## L12 Ni3Co in Pm-3m, +0.8% biaxial strain in the (001) plane
PET-OMat-S (machine-learned potential) results
remark: without LO-TO splitting
ω_max(Γ): 274 cm-1

## SiN in Pnnm
r2SCAN meta-GGA results
remark: without LO-TO splitting
ω_max(Γ): 1013 cm-1

## delafossite CuAlO2 in R-3m, +3% biaxial strain in the (10-10) plane, other dimensions held
DFT (PBEsol) results
remark: without LO-TO splitting
ω_max(Γ): 681 cm-1
expt.: unstrained CuAlO2 (rhombohedral delafossite, R-3m): highest zone-centre phonon = 767.2 cm⁻¹ (Raman spectroscopy)

## NaInGeO4 in I-4
DFT (PBEsol) results
remark: without LO-TO splitting
ω_max(Γ): 772 cm-1

## ScSbO4 in C2/m
r2SCAN meta-GGA results
remark: without LO-TO splitting
ω_max(Γ): 863 cm-1

## BaZn3Si in I4mm
DFT (PBEsol) results
remark: without LO-TO splitting
ω_max(Γ): 255 cm-1

## CaMgSi in F-43m
PET-OMAD-S (machine-learned potential) results
remark: without LO-TO splitting
ω_max(Γ): 267 cm-1

## Ga2S3 in Imm2
DFT (PBEsol) results
remark: without LO-TO splitting
ω_max(Γ): 392 cm-1
expt.: Ga2S3 (Cc): highest zone-centre phonon = 411 cm⁻¹ (powder, infrared spectroscopy)

## Pr2CuNi3B4 in C222
PET-OMat-S (machine-learned potential) results
remark: without LO-TO splitting
ω_max(Γ): 557 cm-1

## A-type Y2O3 in P-3m1
r2SCAN meta-GGA results
remark: without LO-TO splitting
ω_max(Γ): 504 cm-1
expt.: Y2O3 (Ia-3): highest zone-centre phonon = 592 cm⁻¹ (powder, Raman)

## BaCa2Zn2 in Cmmm
DFT (PBEsol) results
remark: without LO-TO splitting
ω_max(Γ): 173 cm-1

## GeVAsO6 in P312
PET-OMat-S (machine-learned potential) results
remark: without LO-TO splitting
ω_max(Γ): 726 cm-1

## PbCd3Se2S2 in C2, +4.5% shear, axes [001] and [010]
DFT (PBEsol) results
remark: without LO-TO splitting
ω_max(Γ): 286 cm-1

## Sn4PbSeTe4 in R3m
DFT (PBEsol) results
remark: doubtful: differences from other cells or methods may come from unequal k-meshes, smearings or other settings; without LO-TO splitting
ω_max(Γ): 139 cm-1

## Hg2Cd2Se3Te in Pm
r2SCAN meta-GGA results
remark: without LO-TO splitting
ω_max(Γ): 184 cm-1

## B19 TiAu martensite
EAM (force field) results
remark: without LO-TO splitting
ω_max(Γ): 217 cm-1

## Ca3GeO in Imma
vdW-DF-cx results
remark: without LO-TO splitting
ω_max(Γ): 390 cm-1

## NbAu2 in P6/mmm, at 12 GPa
PET-OMAD-S (machine-learned potential) results
remark: without LO-TO splitting
ω_max(Γ): 199 cm-1

## TaMnCoAl in F-43m, pressure: 1.5 GPa
r2SCAN meta-GGA results
remark: without LO-TO splitting
ω_max(Γ): 347 cm-1

## Cs2MoOCl5 in I4mm
r2SCAN meta-GGA results
remark: without LO-TO splitting
ω_max(Γ): 973 cm-1

## Mg2SrBr6 in P-62m
r2SCAN meta-GGA results
remark: without LO-TO splitting
ω_max(Γ): 241 cm-1

## GaAl6BN8 in F-43m, at 4.5 GPa
r2SCAN meta-GGA results
remark: without LO-TO splitting
ω_max(Γ): 814 cm-1

## Pb5Si2C in P3m1
HSE06 hybrid DFT results
remark: without LO-TO splitting
ω_max(Γ): 879 cm-1

## BaLa in P-6m2
DFT (PBEsol) results
remark: without LO-TO splitting
ω_max(Γ): 81 cm-1

## NbSnS2Se2 in P-3m1
rVV10 results
remark: without LO-TO splitting
ω_max(Γ): 336 cm-1

## CoNiGe4 in R-3m
r2SCAN meta-GGA results
remark: without LO-TO splitting
ω_max(Γ): 246 cm-1

## HfZrGe2O8 in I-4
r2SCAN meta-GGA results
remark: without LO-TO splitting
ω_max(Γ): 797 cm-1

## NiPt3Si8 in Pm-3m
vdW-DF2 results
remark: without LO-TO splitting
ω_max(Γ): 352 cm-1

## HfPtCuZn in F-43m, lattice fixed to that of TaPtCuZn
r2SCAN meta-GGA results
remark: without LO-TO splitting
ω_max(Γ): 185 cm-1

## Nb4Ti3Mo2 in P-3m1
r2SCAN meta-GGA results
remark: without LO-TO splitting
ω_max(Γ): 238 cm-1

## Ti2MoRu in P4/mmm
r2SCAN meta-GGA results
remark: without LO-TO splitting
ω_max(Γ): 329 cm-1

## InSiTe3 in P-31m
r2SCAN+rVV10 results
remark: without LO-TO splitting
ω_max(Γ): 488 cm-1